Mg2GeS4 [P-3m1] | MACE-MPA-0 (machine-learned potential) (remark: without LO-TO splitting) | highest phonon wavenumber at q = 0 (without LO–TO splitting) 386 cm^-1
tetragonal Ba2GaNbO6 [P4/mmm], -2.4% uniaxial strain parallel to [100] | TASK (remark: doubtful) | electron effective mass 0.46 m0
orthorhombic Li6TaBiO8 [Fmm2], -3% uniaxial strain parallel to [010] | GW (G₀W₀@PBEsol) | computed E_gap 4.3 eV
VWCr4 [Pmma] | PET-OMat-S (machine-learned potential) | formation enthalpy 0.1 eV atom⁻¹
demicheleite-(Br) (bismuth sulfobromide), biaxial ε∥ = +1.2%, (010) plane | rev-vdW-DF2 | strain energy 0.774 meV atom⁻¹ | mean in-plane stress σ∥ (positive = tensile) 0.444 GPa
monoclinic Ag2CdSiS2Se2 [C2], -1.6% uniaxial strain parallel to [010] | r2SCAN | volume 24 Å³/atom
Ag3ScGa2Se6 [I-4] | PBEsol | electron effective mass 0.18 m0
trigonal CsAgPtF6 [P312] | r2SCAN | bulk modulus 24 GPa
orthorhombic Zr4AlCN4 [Imm2] | N12 | computed E_gap 0.0 eV
tetragonal BaLuTe2F [P4/mmm] | PET-MAD-S 1.6 (machine-learned potential) | C44 21.37 GPa | Poisson's ratio (Voigt–Reuss–Hill average) 0.242 | vL (polycrystal) 3.825 km/s | vt (polycrystal) 2.233 km/s | elastic-constant Debye temperature TD 236.0 K
KAlTe2 [C2/c] | r2SCAN+D3(BJ) (remark: doubtful: it includes the strain energy of another functional's geometry) | formation enthalpy -0.9 eV atom⁻¹
orthorhombic Ni2InSn [Ama2], at 4 gigapascals | r2SCAN | lattice parameter along the a axis 4.643 Å | lattice parameter b 10.23 Å | lattice parameter c 5.265 Å | crystal density 9.323 g/cm³ | average nearest-neighbor distance ⟨dNN⟩ 2.572 Å | mean bond length between the In site and its 12 nearest neighbours 2.832 Å
Y2Si2O7 [Fd-3m] | SCAN | computed direct gap Eg,dir 5.666 eV
cubic Ti2CoMg [F-43m] | BEEF-vdW (remark: doubtful) | bulk modulus 92 GPa
hexagonal Hf6RhPb2 [P-62m] | vdW-DF-C09 | density of states within about 0.2 eV of the Fermi energy 0.847 states/eV per atom
1T-tin diselenide, biaxial ε∥ = +0.75%, (10-10) plane | r2SCAN+rVV10 | directionally averaged hole effective mass (harmonic mean) 1.062 m0 | strain energy 0.502 meV atom⁻¹ | mean in-plane stress σ∥ (positive = tensile) 0.548 GPa
Mg2TiO4 [Imma] | MACE-MPA-0 (machine-learned potential) | volume 11 Å³/atom
monoclinic Ag2Sb2SeS5 [Cm], at 6 gigapascals | rMS-RPBEl | density of states within about 0.2 eV of the Fermi energy 0.504 states/eV per atom
monoclinic C6H6S6 [P2_1/c], +1.6% uniaxial strain parallel to [010] | HSE06+D3 | longest C–X distance (X = first-shell neighbor) 1.097 Å | average lateral strain -0.270 %
monoclinic Ag2HgSiS3Te [Cm], (010) plane strained biaxially by +2%, remaining dimensions unchanged | HSE06 | average nearest-neighbor distance ⟨dNN⟩ 2.366 Å | d_min(Si–first shell) 2.139 Å | longest Si–X distance (X = first-shell neighbor) 2.145 Å
AgSbTe2 [Amm2] | PBEsol | density of states within about 0.2 eV of the Fermi energy 0.437 states/eV per atom | mean magnitude of the group velocity on the Fermi surface 6.676 10⁵ m/s
rhombohedral SrTiH4 [R-3m] | r2SCAN+SOC | volume 11 Å³/atom
α-cristobalite GeO2 [P41212], -2% uniaxial strain along [100] | PET-OMAD-S (machine-learned potential) | volume 15 Å³/atom [expt.: unstrained GeO2 (P42/mnm): volume = 9.26 Å³/atom (diffraction)]
C3H3N7S3 [P-1], at 1.5 GPa | r2SCAN+rVV10 | volume 12 Å³/atom
orthorhombic Ba3GeAlSn2 [Imm2] | r2SCAN+D3(BJ)-ATM+SOC | formation enthalpy -0.7 eV atom⁻¹
SrRhO6Br [P312] | MACE-MPA-0+D3(BJ) (machine-learned potential) | bulk modulus 64 GPa
Sr2FeTaO6 [P4/mmm] | v2-sregTM | net magnetic moment μ 0.4 μB per atom
monoclinic LuCoGaO4 [Cm], at 12 gigapascals | r2SCAN | highest spin moment of any atom 2.470 μ_B
monoclinic bismuth selenochloride [P2_1/m] | PBE0 | computed E_gap 2.4 eV
monoclinic Sc3InGa2Al4P10 [C2] | HSE06 | crystal density 2.977 g/cm³ | average nearest-neighbor distance ⟨dNN⟩ 2.426 Å | lattice parameter along the a axis 5.580 Å | lattice parameter b 28.90 Å | lattice parameter c 5.581 Å | lattice angle β of the conventional cell 90.08 degrees
tetragonal Mn2NiGe [P4/mmm] | PET-OMat-S (machine-learned potential) | volume 12 Å³/atom
cubic Mo6SnPb [Pm-3], biaxial ε∥ = +1.5%, (001) plane | PET-OMAD-S (machine-learned potential) | volume 17 Å³/atom